BaZnOTe (space group P63mc) / r2SCAN with spin–orbit coupling / r²SCAN bandgap including SOC 2.35 eV
C13H14F3NO3 (space group P21) / r2SCAN with spin–orbit coupling / r²SCAN bandgap including SOC 3.97 eV
C10H15NO2S (space group P21) / r2SCAN with spin–orbit coupling / r²SCAN bandgap including SOC 3.53 eV
spinel Rb2Hg(CN)4 / r2SCAN with spin–orbit coupling / r²SCAN bandgap including SOC 6.35 eV
LiCdCl3 (lithium cadmium chloride) (space group P21/m) / r2SCAN with spin–orbit coupling / r²SCAN bandgap including SOC 4.45 eV
Ca2BiInO6 (calcium bismuth indium oxide) (space group P21/c) / r2SCAN with spin–orbit coupling / r²SCAN bandgap including SOC 1.91 eV
RbTiBr5 (rubidium titanium bromide) (space group Imm2) / r2SCAN with spin–orbit coupling / r²SCAN bandgap including SOC 1.96 eV
BaMg2OsH8 (barium magnesium osmium hydride) (space group P42/mmc) / r2SCAN with spin–orbit coupling / r²SCAN bandgap including SOC 2.42 eV
Rb2Pb2S3 (space group C2/c) / r2SCAN with spin–orbit coupling / r²SCAN bandgap including SOC 1.88 eV
tetragonal NaTaO3 / r2SCAN with spin–orbit coupling / r²SCAN bandgap including SOC 2.68 eV; vs measured: NaTaO3 (orthorhombic, Pnma): band gap = 4.1 eV (direct)
C19H14O2 (space group P-1) / r2SCAN with spin–orbit coupling / r²SCAN bandgap including SOC 3.52 eV
CaMg2N2 (calcium magnesium nitride) (space group P-3m1) / r2SCAN with spin–orbit coupling / r²SCAN bandgap including SOC 2.77 eV; vs measured: band gap = 3.2 eV (trigonal P-3m1, powder, 300 K, diffuse reflectance)
C16H14CuIN2S3 (space group P-1) / r2SCAN with spin–orbit coupling / r²SCAN bandgap including SOC 1.86 eV
SrBi2Ta2O9 (space group Cmc21) / r2SCAN with spin–orbit coupling / r²SCAN bandgap including SOC 2.43 eV; vs measured: band gap = 3.94 eV (photoconductivity)
Fe-V-Al compound Fe2VAl (space group Fm-3m) / r2SCAN with spin–orbit coupling / r²SCAN bandgap including SOC 0.13 eV
SrInSe2 (strontium indium selenide) (space group P1) / r2SCAN with spin–orbit coupling / r²SCAN bandgap including SOC 1.41 eV
C10H14O2 (space group P21) / r2SCAN with spin–orbit coupling / r²SCAN bandgap including SOC 4.08 eV
K2ZrV2O8 (potassium zirconium vanadium oxide) (space group P-3) / r2SCAN with spin–orbit coupling / r²SCAN bandgap including SOC 3.85 eV
CsLiCeS3 (cesium lithium cerium sulfide) (space group P21/m) / r2SCAN with spin–orbit coupling / r²SCAN bandgap including SOC 1.21 eV
FeTiTe (iron titanium telluride) (space group F-43m) / r2SCAN with spin–orbit coupling / r²SCAN bandgap including SOC 1.28 eV
Ca3(PO4)2 (space group R-3m) / r2SCAN with spin–orbit coupling / r²SCAN bandgap including SOC 6.29 eV
LaYSe3 (space group Pnma) / r2SCAN with spin–orbit coupling / r²SCAN bandgap including SOC 0.81 eV
C23H14N2 (space group P21) / r2SCAN with spin–orbit coupling / r²SCAN bandgap including SOC 1.99 eV
KSn2(PO4)3 (space group R-3) / r2SCAN with spin–orbit coupling / r²SCAN bandgap including SOC 4.63 eV
LaTeO4Cl (space group C2/m) / r2SCAN with spin–orbit coupling / r²SCAN bandgap including SOC 2.78 eV
TcSbO2F8 (space group P21/c) / r2SCAN with spin–orbit coupling / r²SCAN bandgap including SOC 3.70 eV
C10H7Br3N2O (space group P-1) / r2SCAN with spin–orbit coupling / r²SCAN bandgap including SOC 2.35 eV
FrBaTaS4 (francium barium tantalum sulfide) (space group P21/m) / r2SCAN with spin–orbit coupling / r²SCAN bandgap including SOC 2.95 eV
BaSb2Se4 (space group Cmcm) / r2SCAN with spin–orbit coupling / r²SCAN bandgap including SOC 0.13 eV
Rb4SrCl6 (rubidium strontium chloride) (space group R-3c) / r2SCAN with spin–orbit coupling / r²SCAN bandgap including SOC 5.71 eV
Ta4OTe9I4 (space group C2/c) / r2SCAN with spin–orbit coupling / r²SCAN bandgap including SOC 0.62 eV
LaSc(AsO4)2 (space group P-3m1) / r2SCAN with spin–orbit coupling / r²SCAN bandgap including SOC 4.37 eV